Simulation summary

Compound, Symmetry, System, Functional, Remark, Theoretical direct band gap [eV], observed
Mg5S4Te (11-20) surface, R-3m, 3.8 Å film, RPBE, -, 2.115, -
SO6I2, C2/c, "isolated sheet, 2 layers", PBEsol, -, 2.094, -
zirconium titanate, I-4m2, -, r2SCAN+D3(BJ), -, 2.942, "ZrTiO4 (alloy, Pbcn): band gap = 3.65 eV (diffuse reflectance at room temperature)"
Cd2SSe (11-20) surface, R3m, 4.3 Å film, HSE06@PBE, -, 2.806, -
Hf3Zr2S9Se, Cm, "isolated sheet, 1 layer", rVV10, -, 1.052, -
TiSnS4, P2/m, "sheet, 2 layers", r²SCAN, doubtful: the gap is so narrow that the bands may be crossed or inverted, 0.971, -
Ga3NAs2, P3m1, "(11-20) surface, 3.7 Å film", PBE, -, 2.191, -
4H-silicon carbide (10-10) surface, -, "8.0 Å film, hydrogen-capped", PBE, -, 2.744, "bulk SiC (3C, F-43m): smallest direct gap = 6.0 eV (298 K)"
HZO (100) surface, P2_1, 15.1 Å film, HSE06@PBE, -, 5.326, -
CaH2, Fm-3m, "(110) surface, 22.8 Å film", WC, doubtful: the gap is so narrow that the bands may be crossed or inverted, 0.113, -
LiAgF2 (110) surface, I-42d, 3.7 Å film, HSE06@PBE, -, 4.536, -
lutetium niobate (001) surface, P2/c, 10.4 Å film, r2SCAN+rVV10, -, 3.775, -